DFT results

According to PET-OMat-S (machine-learned potential), a neutral La vacancy (6-fold site) in La8As3P3N (R-3m) (30-atom cell, from the pure elements) has a defect formation enthalpy ΔHf of 5.21 eV.

At the DFT-r2SCAN level, Cr3OsS4 (P-1) shows a Debye temperature (elastic) of 488.7 K.

At the DFT-PBEsol level, the (001) surface of tellurium (Te) (Pm3̄m, No. 221) (9.5 Å slab) (remark: doubtful) shows a density of states within about 0.2 eV of the Fermi energy of 0.719 states/eV per atom.

At the DFT-PBEsol level, a Ga_Ge center in Ni2In-type MnCoGe (sublattice concentration 1/12) shows a density of states within about 0.4 eV of the Fermi energy of 0.780 states/eV per atom, a spin polarization near the Fermi level of -11.14 %, a M_tot per cell of 35.08 Bohr magnetons and a maximum spin magnetic moment on a single atom of 2.542 Bohr magnetons.

According to SOGGA, a Sr_Ba center in Ba₂NdCu₂NbO₈ (P4/mmm, No. 123) (sublattice concentration 1/4) has a density of states within about 0.4 eV of the Fermi energy of 0.496 states/eV per atom, a spin polarization near the Fermi level of 73.75 %, a M_tot per cell of 5.144 Bohr magnetons and a maximum spin magnetic moment on a single atom of 2.650 Bohr magnetons.

According to DFT-PBEsol, Cs2NbCl4I2 (I4/mmm) has a min. optical phonon freq. at Γ (imag. as negative) of 19.78 1/cm.

At the DFT (LDA) level, Co3Si (P63/mmc) shows a density of states within about 0.4 eV of the Fermi energy of 1.390 states/eV per atom.

At the PET-MAD-S 1.6 (machine-learned potential) level, C40 TaSi2 (P6422) shows a volume of 14.2 Å3/atom. Experiment gives TaSi2 (P6422) a volume of 14.47 Å³/atom (diffraction).

According to DFT-r2SCAN, the (100) surface of Sr₂Pt₂Al₃ (C2/m, No. 12) (9.7 Å slab) has an avg. NN distance rNN of 2.658 Å, a height difference between the highest and lowest nuclei in the film of 8.088 Å and a closest atom–atom distance of 2.474 Å.

According to DFT-PBEsol, a Pb_Ga center (site 1 of 4) in Ga₆P₅Sb (Cm, No. 8) (sublattice concentration 1/18) has a substitutional energy of 1.53 eV.

According to DFT-PBEsol, an O_P center (3-fold site) in VNiP (P6̄2m, No. 189) (sublattice concentration 1/9) has a substitutional energy of 1.60 eV.

According to DFT-r2SCAN, a slab cut parallel to the (100) plane of Ba₂As (thickness: approx. 10 Å) has a density of states within about 0.2 eV of the Fermi energy of 0.627 states/eV per atom.

At the DFT-HSE06 level, Ba₄Zn (I4/m, No. 87) shows a volume of 52.5 Å3/atom.

At the DFT-PBEsol level, a Si_Co center in Ta₂Co (I4/mcm, No. 140) (sublattice concentration 1/8) shows a density of states within about 0.4 eV of the Fermi energy of 0.928 states/eV per atom.

According to TASK, the (100) surface of InAlO₃ (Pnma, No. 62) (5.2 Å slab) has a conduction band minimum below the vacuum level of 3.35 eV.

At the HSE12s+SOC level, the (110) surface of NbW₃ (Fm3̄m, No. 225) (4.5 Å slab) shows a density of states within about 0.2 eV of the Fermi energy of 0.681 states/eV per atom.